[DFT-LDA] tetragonal HfZrNb2Ga2 [P4/mmm] (remark: doubtful: it includes the strain energy of another functional's geometry): E_f = -0.43 eV/atom
[optB86b-vdW] tetragonal URuGa5 [P4/mmm] (remark: not the ground state): density of states N(E) averaged over approximately E_F ± 0.2 eV = 0.837 states/eV per atom, spin polarization P close to the Fermi level = 1.75 %, largest atomic spin magnetic moment = 1.336 μ_B
[HSE06 hybrid DFT] orthorhombic CsScTe2 [Ama2], cell parameters taken from CsAlTe2: calculated minimum direct band gap = 2.223 eV
[vdW-DF-cx] ilmenite nickel titanium trioxide [R-3]: net spin moment = 0.00 μB/atom; vs measured: saturation moment per atom = 0.446 μB (in a saturating field, 1.5 K, pulsed-field magnetisation)
[rSCAN] tetragonal lead(II) zirconate [P4mm]: hole conductivity effective mass (directional harmonic mean) = 0.599 mₑ
[DFT-LDA] Ga2AlP3 [Cm] (remark: doubtful): m_e* = 0.32 mₑ
[HSE06 hybrid DFT] Mg5Zr3 [I4/mmm], -4.5% biaxial strain in the (001) plane: calculated bandgap energy = 0.00 eV
[PET-OMAD-S (machine-learned potential)] orthorhombic In5N2Sb3 [Imm2], uniaxial [010] strain of +0.8%: volume per atom = 23.1 Å³/atom
[r2SCAN meta-GGA] rhombohedral Co5In2Ni [R3m], +2% isotropic strain within the (10-10) plane: density of states N(E) averaged over approximately E_F ± 0.2 eV = 0.761 states/eV per atom, spin polarization P close to the Fermi level = -58.69 %, largest atomic spin magnetic moment = 2.130 μ_B, strain-induced change in total energy = 5.439 meV/atom, average in-plane stress (tensile positive) = 3.171 GPa
[DFT-LDA] HfZr4C4N [I4/mmm] (remark: doubtful: it includes the strain energy of another functional's geometry): E_f = -1.29 eV/atom
[optPBE-vdW] Hf2MnAu9 [P4/mmm]: E_f = -0.16 eV/atom
[DFT (PBEsol)] rhombohedral Cd4ZnS5 [R3m], +1.6% isotropic strain within the (0001) plane: calculated minimum direct band gap = 1.065 eV